Computed values

trigonal Hg$_3$STe$_2$ (No. 156); PET-OMAD-S (machine-learned potential) (remark: without LO-TO splitting); highest-frequency Γ mode without LO–TO splitting 239 cm⁻¹
monoclinic CoRuNi$_2$Ge$_4$ (cobalt ruthenium nickel germanide) (No. 6); DFT-PBEsol; N(E) within ~0.2 eV of E$_F$ 0.406 states/eV per atom
rutile WO$_2$ (No. 136); DFT-PBE; volume 11.2 A^3/atom [measured: WO2 (P21/c): volume 11.09 Å³/atom (diffraction)]
Pb2Si6C7Ge (P3m1); r²SCAN+rVV10; N(E) within ~0.4 eV of E$_F$ 0.123 states/eV per atom
Li₂TiMoO₆ (P4/mmm); vdW-DF; volume 11.8 A^3/atom
cubic Pt$_2$ReGa intermetallic (No. 225), in the unit cell of Pt$_2$MnGa; MS2; N(E) within ~0.2 eV of E$_F$ 1.036 states/eV per atom; mean Fermi velocity ⟨v$_F$⟩ 3.151 10⁵ m/s; highest spin magnetic moment among all atomic sites 0.036 μ_B
rhombohedral GaAl intermetallic (No. 166), +3% (10$\bar{1}$0) biaxial strain, out-of-plane dimension fixed; DFT (LDA); N(E) within ~0.2 eV of E$_F$ 0.407 states/eV per atom; ⟨σ$_∥$⟩ (tension positive) 3.771 GPa
tetragonal Ir$_2$RhCoAl$_4$ intermetallic (No. 123); DFT-r2SCAN (remark: doubtful: it includes the strain energy of another functional's geometry); ΔH$_f$ -0.98 eV/atom